First-principles data

cubic trihafnium tetranitride, uniaxial strain ε = -1.5% along [110]
functional: HSE06 hybrid DFT
calculated lowest direct bandgap: 1.917 eV
elastic strain energy: 2.658 meV/atom
tension-positive uniaxial stress: -5.461 GPa
experimental value: unstrained Hf3N4 (I-43d): band gap = 1.8 eV (at an unstated temperature, by x-ray absorption and emission)

tetragonal SnCuZnSiAs₄ (I-4, tetragonal)
functional: r2SCAN meta-GGA
ΔEf: -0.1 eV atom⁻¹

trigonal Al₆PAs₂Sb₃ (P3m1, trigonal)
functional: M05
calculated VBM–CBM gap: 1.6 eV

tetragonal Mo₆VTi (P4/mmm, tetragonal)
functional: PET-MAD-S 1.6 (machine-learned potential)
C44: 65.75 GPa
Poisson's ratio (Hill): 0.304
polycrystalline P-wave velocity: 5.586 km/s
transverse sound velocity vt of the polycrystalline aggregate: 2.966 km/s
Debye temperature derived from elastic moduli: 396.9 K

SnGe3Si6 (Imm2), +1.5% biaxial strain in the (100) plane
functional: r2SCAN meta-GGA
average volume per atom: 23 Å3/atom

cubic Ba₄TeS₃ (Pm-3m, cubic)
functional: GGA-PBEsol
average volume per atom: 35 Å3/atom

tetragonal CuCsC₂ (P4₂/mmc, tetragonal)
functional: GGA-PBEsol
mean high-frequency relative permittivity: 3.784
isotropically averaged refractive index n(λ → ∞): 1.945

InAlN2 (P3m1), +0.75% uniaxial strain along [0001]
functional: GGA-PBEsol
calculated lowest direct bandgap: 0.577 eV
experimental value: Al0.5In0.5N (alloy, wurtzite, P63mc): optical gap = 2.56 eV (film, sputtered on sapphire, degenerate n-type 10^20-10^21 cm-3, Burstein-Moss shifted)

PtCu3 (C2/m)
functional: r2SCAN meta-GGA
density of states within about 0.2 eV of the Fermi energy: 0.336 states/eV per atom
average vF: 7.234 10⁵ m/s

CrIrTe (Cmcm), +2.4% shear strain between [010] and [001]
functional: r2SCAN+rVV10
density of states within about 0.2 eV of the Fermi energy: 0.357 states/eV per atom

cubic AgCs₃Br₄ (Pm-3m, cubic)
functional: r2SCAN+D3(BJ)
remark: doubtful: it includes the strain energy of another functional's geometry
E_mix (ref. AgBr and CsBr, both Fm-3m): 181.5 meV/atom

monoclinic SrAsH (P2₁/m, monoclinic), biaxially strained by -1.6% in the (010) plane
functional: r2SCAN meta-GGA
remark: without LO-TO splitting
top zone-centre optical mode: 1993 cm^-1

hexagonal ZnRbSb (P6₃/mmc, hexagonal)
functional: GGA-PBEsol
electron effective mass m*: 0.05 m0

rhombohedral PbCaAg₂Br₆ (R3, rhombohedral)
functional: LC-ωPBE+SOC
incompressibility: 29 GPa

wolframite-type NiMoO4 (P2/c), -1.2% uniaxial strain along [100]
functional: HSE06 hybrid DFT
remark: not the ground state
max. atomic spin moment ms: 1.744 μ_B
elastic strain energy: 0.809 meV/atom
tension-positive uniaxial stress: -2.027 GPa
experimental value: unstrained NiMoO4 (C2/m): ordered moment = 1.45 μB (for Ni, 1.5 K, neutron powder diffraction)

cubic SnRh (P2₁3, cubic)
functional: AM05
density of states within about 0.2 eV of the Fermi energy: 0.294 states/eV per atom